First-principles data

compound & space group & case & theory & remark & result & lab value \\
\hline
trigonal Ti$_{2}$ZrN$_{3}$ & P-3m1 & - & r²SCAN & - & unit-cell parameter a 3.087 Å; unit-cell edge length c 7.548 Å & - \\
tetragonal Sr$_{4}$As$_{2}$O & I4/mmm & - & GGA-PBEsol & - & unit-cell parameter a 4.817 Å; unit-cell edge length c 16.20 Å; volumetric mass density 4.560 g cm⁻³; mean nearest-neighbour (NN) spacing 2.718 Å; min. internuclear distance 2.409 Å & a = 4.831 Å \\
trigonal SnGeSi & P3m1 & (11-20) facet, 8.3 Å film, hydrogen-capped & GGA-PBE & - & electron affinity χ 3.37 eV & - \\
trigonal PtRhO$_{4}$ & P3m1 & N on the O site (site 2 of 4), 1 in 16 & PBE+D3(BJ) & - & unit-cell parameter a 3.109 Å; unit-cell edge length c 8.530 Å; average of the 3 shortest interatomic distances from the doping site 1.968 Å; ΔV$_{atom}$/V$_{atom}$ 0.049 % & - \\
1T-TiSe$_{2}$ & P-3m1 & - & GGA-PBEsol & doubtful: it includes the strain energy of another functional's geometry & heat of formation -1.14 eV atom⁻¹ & - \\
tetragonal BiIn & P4/nmm & - & DFT-LDA & - & average DOS within approximately ±0.4 eV of the Fermi level 0.337 states/eV per atom & - \\
trigonal Sn$_{3}$ZrS$_{8}$ & P-3m1 & - & PBE+D3(BJ) & - & heat of formation -0.78 eV atom⁻¹ & - \\
hexagonal MgS & P6$_{3}$mc & P on the S site (site 4 of 4), 1 in 24 & GGA-PBEsol & - & calculated largest energy gap near the Fermi level 2.431 eV; calculated highest occupied to lowest unoccupied eigenvalue gap 0.000 eV & - \\
orthorhombic CaSrSi & Pnma & - & PET-OMAD-S (machine-learned potential) & - & heat of formation -0.48 eV atom⁻¹ & - \\
trigonal ordered AlSe$_{0.75}$S$_{0.25}$ & P3m1 & Zn on the Al site (site 4 of 4), 1 in 16 & r2SCAN+D3(BJ)-ATM & - & net μ$_{spin}$ per cell 1 Bohr magnetons; highest spin magnetic moment among all atomic sites 0.068 Bohr magnetons & - \\
monoclinic ordered Si$_{0.5}$Ge$_{2.5}$N$_{4}$ & Pm & neutral missing Ge atom (site 4 of 5), 28-atom cell, from the pure elements & SevenNet-l3i5 (machine-learned potential) & - & defect formation enthalpy ΔH$_{f}$ 9.09 eV & - \\
hexagonal Rh$_{3}$LaB$_{2}$ & P6/mmm & neutral Rh-on-B antisite defect, 36-atom cell & GGA-PBE & - & average DOS within approximately ±0.4 eV of the Fermi level 0.437 states/eV per atom & - \\
monoclinic Ti$_{2}$La$_{2}$SiO$_{9}$ & C2/m & neutral missing O atom (site 7 of 7), 28-atom cell & GGA-PBEsol & - & largest displacement of a host atom 0.108 Å & - \\
GaNbO4 & Cmmm & (010) surface, 6.7 Å film & GGA-PBE & - & IP 7.37 eV & - \\
MgZn2O3 & Cmc21 & neutral Zn vacancy (site 1 of 2), 24-atom cell, from the pure elements & GGA-PBE & - & defect formation enthalpy ΔH$_{f}$ 5.64 eV & - \\
rock-salt KCl & - & - & r²SCAN & - & unit-cell parameter a 6.290 Å & a = 6.23 Å (rock-salt, extrapolated to 0 K) \\